Simulation summary

1. fluorite-type PtGa2, under biaxial strain of +1.6% in the (001) plane: DFT (r2SCAN) density of states within about 0.2 eV of the Fermi energy 0.360 states/eV per atom, ⟨v_F⟩ 11.12 10⁵ m/s, energy difference ΔE with respect to the unstrained lattice 2.429 meV per atom, direction-averaged in-plane stress σ_ip (positive for tension) 1.386 GPa
2. SrGaAl2Si (space group P-3m1), +2% [1-100] uniaxial strain, lateral dimensions fixed: r²SCAN+SOC density of states within about 0.2 eV of the Fermi energy 0.312 states/eV per atom
3. Ru7Co (space group Im-3m): DFT (PBEsol) density of states within about 0.2 eV of the Fermi energy 1.818 states/eV per atom, degree of spin polarisation around E_F -4.32 %, maximum site-projected spin moment 1.502 μ_B
4. Sn3Pb2Si (space group P3m1): DFT (PBE) density of states within about 0.2 eV of the Fermi energy 0.158 states/eV per atom
5. full-Heusler Co2CrSi: DFT (PBE) density of states within about 0.2 eV of the Fermi energy 0.507 states/eV per atom, ⟨v_F⟩ 2.034 10⁵ m/s, degree of spin polarisation around E_F 98.96 %, maximum site-projected spin moment 1.912 μ_B
6. MnCoPt6 (space group R-3m): DFT (PBEsol) density of states within about 0.2 eV of the Fermi energy 1.312 states/eV per atom, degree of spin polarisation around E_F -27.80 %, maximum site-projected spin moment 3.614 μ_B
7. NaGe2 (space group P-3m1): DFT (PBE) density of states within about 0.2 eV of the Fermi energy 0.471 states/eV per atom, ⟨v_F⟩ 4.961 10⁵ m/s, G_H 15.22 GPa, modulus of elasticity (Hill average) 39.17 GPa, elastic constant C11 85.82 GPa, elastic constant C12 24.80 GPa
8. La2FeAlO6 (space group P4/mmm): DFT (r2SCAN) density of states within about 0.2 eV of the Fermi energy 0.232 states/eV per atom, degree of spin polarisation around E_F -52.60 %
9. Rh2Cu (space group I4/mcm), +1.5% biaxial strain in (100), no Poisson relaxation: WC density of states within about 0.2 eV of the Fermi energy 1.488 states/eV per atom, degree of spin polarisation around E_F -11.56 %, maximum site-projected spin moment 0.793 μ_B
10. HfCoNi2Si4 (space group Pm): DFT (PBE) density of states within about 0.2 eV of the Fermi energy 0.457 states/eV per atom
11. L21 MnPd2Sb: DFT-LDA density of states within about 0.2 eV of the Fermi energy 0.453 states/eV per atom, ⟨v_F⟩ 5.210 10⁵ m/s, degree of spin polarisation around E_F -16.46 %, maximum site-projected spin moment 3.855 μ_B [expt.: ordered moment 4.4 μB (for Mn, magnetic and neutron diffraction study)]
12. La2RuAlO6 (space group P4/mmm), at 16 GPa: DFT (PBE) density of states within about 0.2 eV of the Fermi energy 0.327 states/eV per atom